Simulation summary

Formula  Space group  Theory  Volume [Å3/atom]  experimental value
LiIO3  P6_3  r²SCANh  13  volume = 13.44 Å³/atom (diffraction)